formula	symmetry	system	method	remark	result	experimental value
YRu	Pm-3m	-	r2SCAN meta-GGA	-	calculated E_gap 0.00 eV	-
CF-type monocalcium aluminate	-	-	LC-ωPBE	-	calculated E_g^dir 12.63 eV	-
L12 Co3Ti	Pm-3m, no. 221	biaxially strained by +3% in the (110) plane	LDA+SOC	-	magnetic moment per atom 0.52 μB/atom	-
Sr2TeSe2	I4/mmm, no. 139	P = 3 GPa	rMS-RPBEl	-	electron band mass 0.32 m0	-
V5Ti	P-3m1, no. 164	-	vdW-DF2	-	D(E) averaged from about 0.2 eV below to about 0.2 eV above E_F 1.772 states/eV per atom	-
ZnCdMgSe3	P6_3mc, no. 186	-	evGW0@r2SCAN	-	calculated E_g^dir 2.447 eV; optical transition energy (median) 6.923 eV	-
UPt4B	P6/mmm	-	DFT-LDA	-	D(E) averaged from about 0.4 eV below to about 0.4 eV above E_F 1.538 states/eV per atom; spin polarisation in the vicinity of the Fermi level 75.35 %; maximum spin magnetic moment on a single atom 2.021 Bohr magnetons	-
Mn2FeCoC4	I-4	-1.2% uniaxial strain along [001]	r2SCAN meta-GGA	-	calculated E_gap 0.00 eV	-
YTeSe2O	P4/nmm, no. 129	same cell size and shape as LaTeSe2O	r2SCAN meta-GGA	-	calculated E_gap 0.00 eV	-
CdClI	P2_1/m, no. 11	[001] axis strained uniaxially by +2.4%	HSE06+D3	-	calculated E_g^dir 3.383 eV; strain energy E_s 1.838 meV per atom; σ_uniaxial (tensile > 0) 0.812 GPa	-
SnCoIrSc	F-43m, no. 216	-	PET-OMat-S (machine-learned potential)	-	bulk modulus 152 GPa	-
brownmillerite Fe2Sr2O5	Pbcm, no. 57	+1.6% strain along the [010] axis, no transverse cell relaxation	rigid-ion Morse (force field)	doubtful: it relaxed to a cell whose proportions differ from the given one's by over 8%	strain energy E_s 2.081 meV per atom; σ_uniaxial (tensile > 0) 3.040 GPa	-
ZnPt4Ni2Pd2	Imm2	-	HSE06 hybrid DFT	-	formation energy from the elements -0.35 eV atom⁻¹	-
selenium	C222_1, no. 20	[100] axis strained uniaxially by +0.5%	PET-OMat-S+D3(BJ) (machine-learned potential)	doubtful: it relaxed to a cell whose proportions differ from the given one's by over 8%	cell volume per atom 27.6 Å3/atom	unstrained Se (P21/c): volume = 29.81 Å³/atom (299 K, diffraction)
PtNiPdSi2	Pmc2_1, no. 26	biaxially strained by -1.2% in the (100) plane	r2SCAN meta-GGA	-	longest center-to-vertex distance in the Si coordination polyhedron 2.951 Å; perpendicular strain ε_⊥ along the (100) normal 1.825 %	-
CaAs2O4	I4/mmm	-	TASK	-	hole conductivity effective mass (directional harmonic mean) 0.674 m0	-
tellurium hexafluoride	Im-3m, no. 229	P = 6 GPa	vdW-DF2	-	cell volume per atom 15.1 Å3/atom	-
Co2NiGe2	Pmma, no. 51	-	r2SCAN meta-GGA	doubtful: it includes the strain energy of another functional's geometry	formation energy from the elements -0.14 eV atom⁻¹	-
CrNb3N3	Immm, no. 71	-	WC	-	D(E) averaged from about 0.2 eV below to about 0.2 eV above E_F 0.508 states/eV per atom; spin polarisation in the vicinity of the Fermi level 19.25 %; maximum spin magnetic moment on a single atom 1.394 Bohr magnetons	-
BiInAg2I6	R3, no. 146	-	r2SCAN meta-GGA	-	lowest zone-centre optic mode frequency (negative when imaginary) 17.83 cm-1; mean electronic dielectric constant ε_∞ 5.844; n_∞ (orientational average) 2.417	-
Ti3Co2NiSi3	P3m1	-	MACE-MPA-0 (machine-learned potential)	-	formation energy from the elements -0.44 eV atom⁻¹	-
Cu3AgSr4	Pmm2, no. 25	[100] axis strained uniaxially by +1%	CHGNet 0.3.0 (machine-learned potential)	-	strain energy E_s 0.184 meV per atom; σ_uniaxial (tensile > 0) 0.198 GPa	-
AlIn2PAs2	Pm, no. 6	[001] axis strained uniaxially by +1%	r2SCAN meta-GGA	-	longest center-to-vertex distance in the Al coordination polyhedron 2.556 Å; average lateral strain -0.216 %	-
RuIr8	I4/mmm	+1.5% uniaxial strain along [100]	GGA-PBEsol	-	D(E) averaged from about 0.2 eV below to about 0.2 eV above E_F 0.852 states/eV per atom; strain energy E_s 5.796 meV per atom; σ_uniaxial (tensile > 0) 8.714 GPa	-
orthorhombic nickel germanide	Pnma, no. 62	[010]–[100] shear strain: +1.5%	r2SCAN meta-GGA	-	calculated E_gap 0.00 eV	-
SrPb2Te3	P-3m1	on the lattice of SrSn2Te3	PET-OMat-S (machine-learned potential)	-	bulk modulus 42 GPa	-
Al5CuMn2	Amm2, no. 38	-	SevenNet-l3i5 (machine-learned potential)	-	formation energy from the elements -0.21 eV atom⁻¹	-
MgMn2NP	Cmcm	-	r2SCAN meta-GGA	-	D(E) averaged from about 0.2 eV below to about 0.2 eV above E_F 0.763 states/eV per atom	-
In3Ni2	P-3m1, no. 164	[0001] axis strained uniaxially by -1.2%	SG4	-	D(E) averaged from about 0.2 eV below to about 0.2 eV above E_F 0.343 states/eV per atom; σ_uniaxial (tensile > 0) -2.259 GPa	-
CuGdSi	P4/nmm, no. 129	-	PET-OMat-S (machine-learned potential)	-	formation energy from the elements -0.60 eV atom⁻¹	-
AgH2OCl	Pmma	-1% biaxial strain in the (001) plane	DD-r2SCANH	-	calculated E_g^dir 4.318 eV; optical transition energy (median) 11.94 eV	-
Zn3CdS2Se2	Cmm2, no. 35	-	GGA-PBEsol	-	hole conductivity effective mass (directional harmonic mean) 0.284 m0; isotropic shear modulus μ (Hill approximation) 26.32 GPa; Young's modulus (Voigt–Reuss–Hill average) 69.87 GPa; Poisson's ratio (Voigt–Reuss–Hill average) 0.328; v_L (polycrystal) 4.539 km s⁻¹	-